Computed values

r2SCAN gives ordered SrZr0.75Ti0.25O3 in P-1, #2 an elastic constant (C24) of 7.2 GPa, an elastic constant (C25) of 1.3 GPa, an elastic constant (C26) of -1.8 GPa, an elastic constant (C34) of 7.8 GPa, an elastic constant (C35) of -1.0 GPa and an elastic constant (C36) of 4.2 GPa.
r2SCAN predicts that BiScIrO6 in P-31c has a nearest neighbours (Ir–O) of 1.93 Å, a nearest neighbours (Sc–O) of 2.09 Å and a nearest neighbours (Bi–O) of 2.35 Å.
r²SCAN+rVV10 predicts that Au2BaS4Sn in C2221, #20 has a hole mass (along c) of 0.35 m_e, a hole mass (along b) of 0.52 m_e and a hole mass (along a) of 0.99 m_e.
r²SCAN+U gives tricobalt tellurate in R3, #146 an electrons per atom (filled shells, O 2p) of 5.1 and a band centre from the valence band top (filled shells, O 2p) of -3.57 eV.
r²SCAN+rVV10 shifted to the HSE06 gap predicts that C15H9F5N2O in P-1, #2 has a refractive index at 589 nm (at 31° from c) of 1.51, a refractive index at 589 nm (at 29° from b) of 1.90 and a refractive index at 589 nm (at 45° from a) of 2.91.
r2SCAN gives Cu7Sc2 in R-3m, #166 a width of hyperbolic range of 0.00 eV and a mean interband ε2 from 800 to 2500 nm of 37.
r²SCAN+rVV10 gives Na2SiTe4Zn in I-42m, #121 an electron mass (in the ab plane) of 0.30 m_e and an electron mass (along c) of 0.26 m_e.
r²SCAN shifted to the HSE06 gap gives CdCu2SSe3Si in Cm, #8 a calculated onset above band gap of 0.05 eV, an onset of direct absorption at 10 per μm of 2.89 eV, a direct absorption at 589 nm of 3.6 per μm and an efficiency of an ideal solar cell 0.5 μm thick by direct absorption of 27.0 %.
r2SCAN gives Au8In2Si in Cm, #8 a volume of 19 Å³ per atom.
r2SCAN predicts that GaMn2MoN in P4/mmm, #123 has an electrons per atom (filled shells, Mo 4d) of 5.2, a band centre from the Fermi level (filled shells, Mo 4d) of -3.02 eV, an electrons per atom (filled shells, Mn 3d) of 5.6, a band centre from the Fermi level (filled shells, Mn 3d) of -3.10 eV, an electrons per atom (filled shells, Ga 4s) of 1.2 and a band centre from the Fermi level (filled shells, Ga 4s) of -7.74 eV.
r2SCAN gives GeSTh in I4/mmm, #139 an absorption of a small sphere in water (400 to 700 nm) of 14 μm²/μm³ and an absorption of a small sphere in water (700 to 1350 nm) of 8.8 μm²/μm³.
r²SCAN+rVV10 gives C2H5N9Te in P21/c, #14 a volume of 12 Å³ per atom. Experiment gives it a volume of 12.41 Å³/atom (200 K, diffraction).
r2SCAN gives ordered LaPd2As0.5P1.5 in P-4m2, #115 an absorption of a small sphere in water (400 to 700 nm) of 17 μm²/μm³ and an absorption of a small sphere in water (700 to 1350 nm) of 8.4 μm²/μm³.
r2SCAN predicts that Au6InMg in I4/mmm, #139 has a mean interband ε2 from 800 to 2500 nm of 30.
r2SCAN predicts that Au2Na2PuSe4 in C2/m, #12 has a volume of 24 Å³ per atom.
r2SCAN predicts that CoGa3Hf3 in C2/m, #12 has a volume of 17 Å³ per atom.